LiCo6Ge6 (P6/mmm): theory against experiment

Lattice constant c. Calculations give 7.666 Å with DFT-PBE and 7.582 Å with DFT-PBEsol. Measurements give 7.729 Å (single crystal, X-ray diffraction).

Volume. Calculations give 12.61 Å³/atom with DFT (r2SCAN), 13.02 Å³/atom with MACE-MPA-0 (machine-learned potential), 12.48 Å³/atom with DFT-PBEsol and 13.01 Å³/atom with DFT-PBE. Measurements give 13.12 Å³/atom (diffraction).

Lattice constant a. Calculations give 5.048 Å with DFT-PBE and 4.971 Å with DFT-PBEsol. Measurements give 5.048 Å (single crystal, X-ray diffraction).

Density. Calculations give 8.149 g/cm³ with DFT-PBEsol, 7.82 g/cm³ with DFT-PBE and 8.06 g/cm³ with DFT (r2SCAN). In the lab it is 7.67 g/cm³.